DFT (r2SCAN) predicts that a (100)-oriented Fe1 Ru1 Ti6 surface [No. 139] (4.2 Å slab) has a theoretical band-gap energy of 0.00 eV.

hybrid DFT (HSE06) predicts that a substitutional lead impurity at the niobium site in niobium tetratelluride (NbTe$_{4}$) [No. 15] (sublattice concentration 1/6) (remark: doubtful: it includes the strain energy of another functional's geometry) has a substitutional energy of 2.58 eV.

DFT (PBEsol) gives the (100) surface of BeCd3Te4 [I-42m] (12.5 Å film) an ionization potential of 5.45 eV.

DFT (PBEsol) predicts that Ag1 Ba5 Zn4 [No. 123] has a second-order elastic constant C$_{33}$ of 41.41 GPa, a second-order elastic constant C$_{44}$ of 17.56 GPa, a polycrystalline Poisson's ratio ν (Hill average) of 0.234, a longitudinal wave velocity of the polycrystalline aggregate of 2.912 km/s, a polycrystalline transverse sound velocity of 1.716 km/s and a θ$_{D}$ from elastic constants of 178.6 K.

DFT (r2SCAN) predicts that the (001) surface of Mn2Pt6Ni [Fmmm] (11.6 Å film) (remark: not the ground state) has a D(E) averaged from about 0.2 eV below to about 0.2 eV above E$_{F}$ of 0.758 states/eV per atom, a spin polarization near the Fermi level of -7.12 % and a maximum local spin moment of 4.276 Bohr magnetons.

DFT (r2SCAN) predicts that a substitutional platinum impurity at the gallium site in SC16 gallium monoarsenide [No. 205] (sublattice concentration 1/32) has a substitutional energy of 1.07 eV.

DFT (r2SCAN) gives a (11-20)-oriented Ga1 Ni1 Pt1 Sc1 surface [No. 187] (4.1 Å slab) a D(E) averaged from about 0.2 eV below to about 0.2 eV above E$_{F}$ of 0.598 states/eV per atom.

hybrid DFT (HSE06) predicts that Ca1 Ge2 O5 [No. 2] has a theoretical widest DOS gap near the Fermi level E$_{F}$ of 4.625 eV and a theoretical gap between the highest occupied and lowest unoccupied levels of 4.625 eV.

PET-OMAD-S (machine-learned potential) gives a neutral Au vacancy (next to 10 Au and 2 Pt) in PtAu7 [Fm-3m] (32-atom cell, Au-rich) a ΔE$_{f}$ of 0.73 eV.

DFT (PBEsol) gives a (110)-oriented Cu4 Mg5 Zn1 surface [No. 123] (8.8 Å slab) a specific surface energy of 1.00 J m-2.

DFT (PBEsol) gives a neutral phosphorus vacancy in Ag1 Na2 O4 P1 [No. 121] (32-atom cell, μ$_{i}$ = μ$_{i}$(pure element)) a ΔE$_{f}$ of 11.76 eV.

DFT (PBEsol) predicts that μ-phase Ta$_{7}$Ni$_{6}$ (remark: without LO-TO splitting) has an ω$_{max}$(Γ) of 340 cm-1.

DFT (r2SCAN) gives Pd6Cu2Ge [P-62m] a volume per atom of 14.2 A^3/atom.

DFT (PBEsol) gives a substitutional rhodium impurity at the iron site in Co2 Fe1 Si1 [No. 225] (sublattice concentration 1/8) (remark: doubtful) a M$_{tot}$ per cell of 37.96 Bohr magnetons.

MGGAC gives a (010)-oriented Br5 Ca4 P1 surface [No. 12] (8.3 Å slab) a theoretical minimum direct energy gap of 2.606 eV.

PET-OMAD-S (machine-learned potential) predicts that La3 P2 Pt3 [No. 63] has a volume per atom of 21.9 A^3/atom.

HISS predicts that Ga substituting for Cu in orthorhombic CuGeO3 [Pmma] (1 in 6) (remark: not the ground state; doubtful: the moment doesn't fit the electron count, so bands are partly filled on this k-mesh) has a theoretical widest DOS gap near the Fermi level E$_{F}$ of 2.879 eV, a theoretical gap between the highest occupied and lowest unoccupied levels of 0.000 eV, a M$_{tot}$ per cell of 4.25 Bohr magnetons and a maximum local spin moment of 0.795 Bohr magnetons. Experiment gives undoped CuGeO3 (Pmma) an optical gap of 3.5 eV (roughly, at an unstated temperature, from the absorption edge).

DFT (r2SCAN) predicts that CaPt2GeSi [P4/nmm] has an E$_{f}$ of -0.93 eV/atom.

PBEsol+D3(BJ) predicts that a neutral indium vacancy (site 2 of 3) in Al2 Ga2 In3 Sb7 [No. 8] (calculated in a cell of 42 atoms) (remark: doubtful) has a M$_{tot}$ per cell of 0.032 Bohr magnetons and a maximum local spin moment of 0.004 Bohr magnetons.

SevenNet-0 (machine-learned potential) predicts that a (10-10)-oriented Ga3 Pd2 Rh1 Sc3 surface [No. 189] (12.6 Å slab) has a specific surface energy of 1.29 J m-2.

WC gives a neutral aluminum-on-ruthenium antisite in Al2 Pt1 Ru1 [No. 123] (calculated in a cell of 32 atoms) a D(E) averaged from about 0.4 eV below to about 0.4 eV above E$_{F}$ of 0.252 states/eV per atom.

DFT (r2SCAN) gives a (11-20)-oriented Ag1 In1 Sn1 surface [No. 160] (6.7 Å slab) (remark: doubtful) a D(E) averaged from about 0.2 eV below to about 0.2 eV above E$_{F}$ of 0.245 states/eV per atom.

PET-MAD-S 1.6 (machine-learned potential) predicts that Hf3 Rh2 Ta1 [No. 123] has a volume per atom of 18.1 A^3/atom.

rVV10 gives a substitutional chlorine impurity at the sulfur site in 1T-vanadium(IV) sulfide (sublattice concentration 1/18) a cell parameter a of 3.254 Å, a c-axis length of 5.811 Å, a ⟨d⟩ from the doped site to its 3 NNs of 2.564 Å and a change in cell volume per atom of 0.570 %.

r²SCAN+D3(BJ) predicts that Ga1 Ir6 Mo1 [No. 123] has a theoretical band-gap energy of 0.00 eV.

TM gives Mo8 Ta1 [No. 139] (remark: doubtful: it includes the strain energy of another functional's geometry) an E$_{f}$ of -0.06 eV/atom.

DFT (r2SCAN) predicts that Co1 Ge1 Ti1 [No. 62] has a volume per atom of 13.6 A^3/atom.

SG4 predicts that a (100)-oriented Au2 Rh1 Sc1 surface [No. 119] (6.1 Å slab) (remark: doubtful: it includes the strain energy of another functional's geometry) has a specific surface energy of 1.84 J m-2.

HISS gives O3 Sn2 Zn1 [No. 59] an electron effective mass m* of 0.40 m_0.

hybrid DFT (HSE06) gives a substitutional chlorine impurity at the phosphorus site in chalcopyrite zinc silicon diphosphide [No. 122] (sublattice concentration 1/16) (remark: doubtful: it includes the strain energy of another functional's geometry) a substitutional energy of 1.67 eV.

HSEsol gives CrRh2Ni5 [Pbam] a D(E) averaged from about 0.4 eV below to about 0.4 eV above E$_{F}$ of 0.810 states/eV per atom.

DFT (r2SCAN) predicts that a (11-20)-oriented Se1 Te1 Tl1 Y1 surface [No. 187] (10.5 Å slab) has an electron affinity of 2.88 eV.